DFT results

- copper iodide (CuI) (P3m1): r2SCAN+D3(BJ) mean atomic volume 26.1 A^3/atom; vs experiment: CuI (F-43m): volume 29.08 Å³/atom (diffraction)
- W (Im-3m), Fe substituting for W, 1 in 32: PBEsol DOS within ~0.4 eV of E$_F$ 0.495 states/eV per atom, spin polarisation of the electronic states near the Fermi level 3.84 %, total spin magnetic moment of the cell 2.547 Bohr magnetons, largest local spin magnetic moment μ$_{spin}$ 2.210 Bohr magnetons
- GaAlN2 (Cm), C substituting for N (site 2 of 6), 1 in 12: PBEsol (remark: doubtful) total spin magnetic moment of the cell 0.256 Bohr magnetons, largest local spin magnetic moment μ$_{spin}$ 0.061 Bohr magnetons
- Cr$_3$Fe$_2$(100) surface (C2/m), 5.7 Å film: MEAM (force field) surface energy σ 2.32 J m⁻²
- Co4SbAs3S4 (R3): PET-OMat-S+D3(BJ) (machine-learned potential) enthalpy of formation -0.55 eV per atom
- stishovite (silicon dioxide) (P4$_2$/mnm), (001) facet, 6.7 Å film: HSE06@PBE calculated electronic band gap 4.22 eV; vs experiment: bulk SiO2 (P42/mnm): optical gap 8.75 eV (single crystal, 290 K, optical absorption threshold)
- magnesium germanium nitride (MgGeN$_2$) (R$\bar{3}$m), (10$\bar{1}$0) facet, 5.1 Å film: PET-OMat-S (machine-learned potential) surface energy σ 1.37 J m⁻²
- Ti$_2$CoNiSi$_2$(100) surface (Pmn2$_1$), 5.5 Å film: MACE-MPA-0 (machine-learned potential) surface energy σ 2.50 J m⁻²